First-principles data

According to GLLB-SC, orthorhombic PbF2 has a me* of 0.80 m₀.

According to revPBE, Mn3Ge [Pm-3m] (keeping the Ni3Ge lattice) has a mean density of states in a window of roughly ±0.2 eV centred on EF of 1.032 states/eV per atom, a mean magnitude of the group velocity on the Fermi surface of 2.031 10⁵ m/s, a spin polarization P close to the Fermi level of 54.96 % and a maximum site-projected spin moment of 1.727 Bohr magnetons. As measured, Mn3Ge (P63/mmc) has an ordered moment of 2.5 μB (for Mn, roughly, at 100 K, by neutron diffraction, on a powder).

According to PET-MAD-S 1.6 (machine-learned potential), ordered Sb2SeS0.5Te1.5 [Cm] has an atomic volume of 31 Å^3/atom.

According to DFT (LDA), ordered Mg0.6Zn0.4O [R-3m] has a me* of 0.32 m₀.

At the DFT (PBE) level, Zn5CuO6 [P31m] shows a crystallographic density Dx of 5.446 g/cm³, a ⟨dNN⟩ of 1.998 Å, a lattice constant a of 5.688 Å, a c-axis length of 5.293 Å and an average distance from the Cu site to its 4 nearest neighbors of 2.010 Å.

At the CHGNet 0.3.0 (machine-learned potential) level, rutile GeO2 [P42/mnm] (+1% biaxial strain in the (001) plane) shows an atomic volume of 10 Å^3/atom. When unstrained GeO2 (P42/mnm) is measured, the volume is 9.20 Å³/atom (diffraction).

According to DFT (LDA), θ-TaN (biaxially strained by +3% in the (0001) plane, cell otherwise fixed) has a mean density of states in a window of roughly ±0.2 eV centred on EF of 0.044 states/eV per atom, a strain energy Es of 50.23 meV atom⁻¹ and a mean in-plane stress σ∥ (positive = tensile) of 24.15 GPa.

At the DFT (PBEsol) level, Cu3Se2Te [P3m1] (-1% biaxial strain in the (0001) plane) shows an atomic volume of 20 Å^3/atom.

According to DFT (PBEsol), spinel In2MgO4 has an atomic volume of 13 Å^3/atom.

At the DFT (PBE) level, Nb2VGeSi5 [I4mm] shows a formation energy of -0.4 eV atom⁻¹.

According to PET-OMAD-S (machine-learned potential), ordered Hf0.4Zr0.6N [R-3m] (uniaxial strain ∥ [010]: +0.5%) has a strain energy Es of 0.287 meV atom⁻¹ and a uniaxial stress (tension positive) of 1.577 GPa.

At the DFT (LDA) level, PtMn [P4/mmm] (+1.5% shear strain between [100] and [001]) shows a mean density of states in a window of roughly ±0.4 eV centred on EF of 0.670 states/eV per atom and a maximum site-projected spin moment of 3.417 Bohr magnetons. In the lab, unstrained PtMn (P4/mmm) shows an ordered moment of 4.3 μB (powder, for Mn, 295 K, neutron diffraction).

According to rev-vdW-DF2, TiCaO3 [P4mm] has an atomic volume of 12 Å^3/atom. In experiments on TiCaO3 (Pnma), the volume is 11.17 Å³/atom (298 K, diffraction).

At the PET-OMat-S (machine-learned potential) level, TaSiC2 [P63mc] shows an atomic volume of 12 Å^3/atom.

At the r2SCAN+D3(BJ) level, α-BeCl2 [Ibam] (+1% biaxial strain in the (100) plane) shows a theoretical VBM–CBM gap of 7.1 eV.

According to DFT (PBE), Zr2Hf2CN3 [R-3m] has a mean density of states in a window of roughly ±0.2 eV centred on EF of 0.301 states/eV per atom.